Simulation summary

Q: What does DFT-PBEsol give for zinc(II) oxide (space group P6₃mc, hexagonal)?
A: The volume is 12 Å³ per atom.

Task: estimate the DFT-PBE result for antifluorite lithium telluride.
Answer: volume 23 Å³ per atom
In experiments on Li2Te (Fm-3m), the volume is 22.93 Å³/atom (diffraction).

Q: What does MACE-MPA-0 (machine-learned potential) give for 2H-aluminium phosphide?
A: The volume is 21 Å³ per atom.

Task: estimate the PET-OMat-S (machine-learned potential) result for cotunnite (lead dichloride) (+1.5% equibiaxial strain in (001)).
Answer: volume 29 Å³ per atom
When unstrained PbCl2 (Pnma) is measured, the volume is 25.91 Å³/atom (diffraction).

Task: estimate the MACE-MPA-0 (machine-learned potential) result for NaLiClBr (space group R3m, rhombohedral) (at 1.5 gigapascals).
Answer: volume 21 Å³ per atom

Task: estimate the GFN1-xTB (tight binding) result for alpha-Si3N4 (space group P31c) (+2.4% biaxial strain in the (10-10) plane).
Answer: volume 12 Å³ per atom
Experiment gives unstrained Si3N4 (P31c) a volume of 10.49 Å³/atom (diffraction).

Q: What does PET-MAD-S 1.6 (machine-learned potential) give for PtPdNi2Si4 (space group Pm) (+1.2% biaxial strain in the (001) plane)?
A: The volume is 14 Å³ per atom.

Task: estimate the DFT-PBEsol result for 2H-zinc(II) sulfide.
Answer: volume 19 Å³ per atom
When ZnS (P63mc) is measured, the volume is 19.81 Å³/atom (diffraction).

Q: What does PET-MAD-S 1.6 (machine-learned potential) give for ZrAlB₄ (space group Pmmm, orthorhombic)?
A: The volume is 10 Å³ per atom.

Q: What does DFT-PBEsol give for LiPbAs (space group P42/mmc)?
A: The volume is 27 Å³ per atom.

Task: estimate the rigid-ion Morse (force field) result for Ba₂TiZrO₆ (space group P4/mmm, tetragonal) (at 1.5 gigapascals).
Answer: volume 14 Å³ per atom

Q: What does vdW-DF-cx give for WSTe (space group R3m) (at 1 GPa)?
A: The volume is 21 Å³ per atom.

Task: estimate the PET-OMAD-S+D3(BJ) (machine-learned potential) result for Mo₂SSe₃ (space group P-3m1, trigonal) (P-3m1 ordered phase, 5% dissimilar pairs).
Answer: volume 18 Å³ per atom

Task: estimate the GFN1-xTB (tight binding) result for Ga3AlN4 (space group Pm) (Pm order with 42% unlike pairs).
Answer: volume 13 Å³ per atom

Q: What does DFT-PBE give for TmCr₂Rh₂ (space group Fddd, orthorhombic)?
A: The volume is 18 Å³ per atom.

Task: estimate the SevenNet-l3i5 (machine-learned potential) result for SnSi3O8 (space group Immm).
Answer: volume 9 Å³ per atom